[PBEsol] (101) tetragonal Ni3CuAl2 surface in P4/mmm, 8.2 Å slab: theoretical band gap = 0.0 eV
[PBEsol+DMFT] FeSi2 in Fm-3m, (110) surface, 5.7 Å film: theoretical band gap = 0.0 eV; vs experiment: bulk FeSi2 (Cmce): band gap 0.88 eV (thermal gap, extrapolated to 0 K, intrinsic resistivity)
[r²SCAN+SOC] CaPtCuGa2 in I-4m2, (100) surface, 4.1 Å film: theoretical band gap = 0.0 eV
[HSE06] BaTiBi3 in P63/mmc: theoretical band gap = 0.0 eV
[HSE03] monoclinic Hf2TaS3Te3 in Cm: theoretical band gap = 0.0 eV
[HSE06] rhombohedral PbSnO3 in R3c: theoretical band gap = 2.8 eV; vs experiment: PbSnO3 (Fd-3m): band gap 2.8 eV (powder, UV-vis diffuse reflectance)
[OFR2] Co2PtSi2, slab model of the (100) surface, ~13 Å thick, indexed on the ordered crystal's axes, outermost Co replaced by Ir: theoretical band gap = 0.0 eV
[LDA] tetragonal TiMo2 in I4/mmm: theoretical band gap = 0.0 eV